First-principles data

| Compound | Symmetry | Case | experiment | Functional | Result |
|---|---|---|---|---|---|
| ordered AuTlI1.5Br2.5 | P1 | (001) in-plane biaxial strain of -1.5% | - | r2SCAN+rVV10 | lattice constant a 7.730 Å; lattice constant b 7.790 Å; lattice constant c 8.485 Å; density 6.442 g/cm³; mean distance to the nearest neighbour 2.649 Å; shortest distance from Tl to its first shell of neighbours 3.307 Å |
| ordered Ga0.5Al0.5N | Pmn21 | (001) in-plane biaxial strain of -1.5% | - | r²SCAN | lattice constant a 3.098 Å; lattice constant b 5.368 Å; lattice constant c 5.128 Å; density 4.857 g/cm³; mean distance to the nearest neighbour 1.882 Å; shortest distance from Ga to its first shell of neighbours 1.921 Å |
| Pt5In | P-62m | +1.6% biaxial strain in the (0001) plane | - | r²SCAN | lattice constant a 4.955 Å; lattice constant c 4.562 Å; density 18.66 g/cm³; mean distance to the nearest neighbour 2.807 Å; shortest distance from Pt to its first shell of neighbours 2.798 Å; longest distance from Pt to its first shell of neighbours 2.976 Å |
| ordered Sc0.25In0.25Al0.5N | P-4m2 | - | - | r²SCAN | lattice constant a 3.281 Å; lattice constant c 9.360 Å; density 4.446 g/cm³; mean distance to the nearest neighbour 1.971 Å; shortest distance from N to its first shell of neighbours 1.918 Å; longest distance from N to its first shell of neighbours 2.142 Å |
| Ga2B3As3Sb2 | Imm2 | P = 16 GPa | - | PBEsol | lattice constant a 3.392 Å; lattice constant b 3.605 Å; lattice constant c 26.63 Å; density 6.529 g/cm³; mean distance to the nearest neighbour 2.112 Å; mean distance from the Ga site to its 4 nearest neighbours 2.394 Å |
| ordered Cd0.25Hg0.75Te | I-42m | P = 1 GPa | - | r²SCAN | lattice constant a 6.517 Å; lattice constant c 13.04 Å; density 7.343 g/cm³; mean distance to the nearest neighbour 2.820 Å; shortest distance from Te to its first shell of neighbours 2.817 Å; longest distance from Te to its first shell of neighbours 2.824 Å |
| TaRu3 | Pm-3m | - | - | r²SCAN | lattice constant a 3.872 Å; density 13.85 g/cm³; mean distance to the nearest neighbour 2.738 Å |
| wurtsalt ZnZrN2 | - | P = 5 GPa | - | r²SCAN | lattice constant a 3.256 Å; lattice constant c 5.235 Å; density 6.379 g/cm³; mean distance to the nearest neighbour 2.020 Å; shortest distance from N to its first shell of neighbours 1.921 Å; longest distance from N to its first shell of neighbours 2.318 Å |
| YNi | P21/m | - | - | r²SCAN | lattice constant a 3.823 Å; lattice constant b 4.051 Å; lattice constant c 5.535 Å; density 6.094 g/cm³; mean distance to the nearest neighbour 2.678 Å; mean distance from Y to its 7 nearest neighbours 2.905 Å |
| BaYAgS2Se | Cmcm | - | - | r²SCAN | lattice constant a 4.155 Å; lattice constant b 13.99 Å; lattice constant c 10.62 Å; density 5.133 g/cm³; mean distance to the nearest neighbour 2.691 Å; mean distance from Se to its 6 nearest neighbours 2.911 Å |
| HfSiC2 | R3m | - | - | r²SCAN | lattice constant a 3.299 Å; lattice constant c 16.68 Å; density 7.308 g/cm³; mean distance to the nearest neighbour 1.965 Å |
| CN | Pnnm | - | a = 3.935 Å (single crystal, synchrotron single-crystal XRD, on the paper's own axes) | HSE06 | lattice constant a 3.912 Å; lattice constant b 5.262 Å; lattice constant c 2.357 Å; density 3.562 g/cm³; mean distance to the nearest neighbour 1.422 Å; shortest distance from C to its first shell of neighbours 1.422 Å |
| Ti3InN | Pm-3m | - | a = 4.19 Å (perovskite), density = 6.15 g/cm³ (cubic, X-ray density) | r²SCAN | lattice constant a 4.182 Å; density 6.186 g/cm³; mean distance to the nearest neighbour 2.264 Å; mean distance from In to its 12 nearest neighbours 2.957 Å |
| ordered Sn0.4Ge0.6Se0.2Te0.8 | R3m | - | - | rVV10 | lattice constant a 4.333 Å; lattice constant c 55.71 Å; density 5.746 g/cm³; mean distance to the nearest neighbour 2.933 Å |
| spinel ZnGa2O4 | Fd-3m | - | a = 8.334 Å (spinel, single crystal, 298 K), density = 6.08 g/cm³ (spinel, X-ray density) | r²SCAN | lattice constant a 8.348 Å; density 6.138 g/cm³; mean distance to the nearest neighbour 1.980 Å; mean distance from Zn to its 4 nearest neighbours 1.974 Å |
| ScGaAl2N4 | Cm | -2% uniaxial strain along [001] | - | PBEsol | lattice constant a 11.76 Å; lattice constant b 3.238 Å; lattice constant c 5.471 Å; density 4.049 g/cm³; mean distance to the nearest neighbour 1.918 Å; shortest distance from Al to its first shell of neighbours 1.877 Å |
| GaTe | Cm | - | GaTe (monoclinic, C2/m): density = 5.44 g/cm³ | rVV10 | lattice constant a 7.215 Å; lattice constant b 4.172 Å; lattice constant c 8.732 Å; density 5.190 g/cm³; mean distance to the nearest neighbour 2.601 Å; mean distance from Te to its 3 nearest neighbours 2.725 Å |
| ordered Mg0.75Hg0.25Te | P-43m | P = 2 GPa | - | r²SCAN | lattice constant a 6.387 Å; density 4.995 g/cm³; mean distance to the nearest neighbour 2.758 Å; shortest distance from Mg to its first shell of neighbours 2.749 Å; longest distance from Mg to its first shell of neighbours 2.749 Å; change in volume -4.601 % |
| rock-salt HfN | Fm-3m | +0.8% uniaxial strain along [111] | unstrained HfN (NaCl type, Fm-3m): density = 13.8 g/cm³ (X-ray density); unstrained HfN (rock-salt, Fm-3m): a = 4.54 Å | r²SCAN | lattice constant a 4.530 Å; density 13.75 g/cm³; mean distance to the nearest neighbour 2.265 Å; shortest distance from Hf to its first shell of neighbours 2.265 Å; longest distance from Hf to its first shell of neighbours 2.265 Å; mean transverse strain -0.247 % |
| AlHf4N4 | I4/m | P = 16 GPa | - | r²SCAN | lattice constant a 6.837 Å; lattice constant c 4.426 Å; density 12.79 g/cm³; mean distance to the nearest neighbour 2.105 Å; shortest distance from Al to its first shell of neighbours 2.061 Å; longest distance from Al to its first shell of neighbours 2.061 Å |
| La6MoO12 | R-3 | P = 8 GPa | - | r²SCAN | lattice constant a 10.11 Å; lattice constant c 9.754 Å; density 6.466 g/cm³; mean distance to the nearest neighbour 2.161 Å; shortest distance from Mo to its first shell of neighbours 1.931 Å; longest distance from Mo to its first shell of neighbours 1.931 Å |
| GaBNAs | P-6m2 | - | - | HSE06+D3 | lattice constant a 3.267 Å; density 4.212 g/cm³; mean distance to the nearest neighbour 1.886 Å; shortest distance from As to its first shell of neighbours 1.886 Å; longest distance from As to its first shell of neighbours 1.886 Å |
| Mg3Zn3S2Se4 | Cm | - | - | HSE06 | lattice constant a 14.97 Å; lattice constant b 4.060 Å; lattice constant c 9.633 Å; density 3.812 g/cm³; mean distance to the nearest neighbour 2.431 Å; β of the conventional cell 105.1 ° |
| CdPb3Sn2S6 | Pm | - | - | PBEsol | lattice constant a 5.853 Å; lattice constant b 4.056 Å; lattice constant c 12.22 Å; density 6.661 g/cm³; mean distance to the nearest neighbour 2.783 Å; β of the conventional cell 90.22 ° |
| Ag2ZnSiO4 | I-42m | - | - | r²SCAN | lattice constant a 4.324 Å; lattice constant c 10.95 Å; density 6.055 g/cm³; mean distance to the nearest neighbour 1.860 Å |
| BaCaZnSe3 | Cmcm | - | - | r²SCAN | lattice constant a 4.244 Å; lattice constant b 14.15 Å; lattice constant c 11.04 Å; density 4.808 g/cm³; mean distance to the nearest neighbour 2.684 Å; mean distance from Ca to its 6 nearest neighbours 2.950 Å |
| PbSb2O6-type CaSb2O6 | P-31m | (0001) in-plane biaxial strain of -1.5% | unstrained CaSb2O6 (P-31m): a = 5.22, c = 5.01 Å | PBEsol | lattice constant a 5.198 Å; lattice constant c 5.099 Å; density 5.283 g/cm³; mean distance to the nearest neighbour 2.040 Å; shortest distance from Sb to its first shell of neighbours 1.997 Å; longest distance from Sb to its first shell of neighbours 1.997 Å |
| Nb3Ru4Cu | I4/mmm | (001) in-plane biaxial strain of -3.6% | - | r²SCAN | lattice constant a 4.263 Å; lattice constant c 12.81 Å; density 10.65 g/cm³; mean distance to the nearest neighbour 2.621 Å; shortest distance from Cu to its first shell of neighbours 2.681 Å; longest distance from Cu to its first shell of neighbours 3.119 Å |
| W5MoN6 | P-62m | - | - | r²SCAN | lattice constant a 4.936 Å; lattice constant c 5.782 Å; density 14.96 g/cm³; mean distance to the nearest neighbour 2.179 Å |
| wurtzite BAs | P63mc | -3% uniaxial strain along [0001] | unstrained BAs (F-43m): density = 5.22 g/cm³ | r²SCAN | lattice constant a 3.374 Å; lattice constant c 5.411 Å; density 5.337 g/cm³; mean distance to the nearest neighbour 2.040 Å; shortest distance from As to its first shell of neighbours 2.040 Å; longest distance from As to its first shell of neighbours 2.059 Å |
| GeCu2O4 | C2/c | +1.2% uniaxial strain parallel to [100] | - | HSE06 | lattice constant a 7.905 Å; lattice constant b 7.906 Å; lattice constant c 9.779 Å; density 5.732 g/cm³; mean distance to the nearest neighbour 1.820 Å; shortest distance from Cu to its first shell of neighbours 1.945 Å |
| RbScO2 | P63/mmc | - | a = 3.251, c = 12.786 Å (diffraction) | r²SCAN | lattice constant a 3.259 Å; lattice constant c 12.80 Å; density 4.578 g/cm³; mean distance to the nearest neighbour 2.336 Å |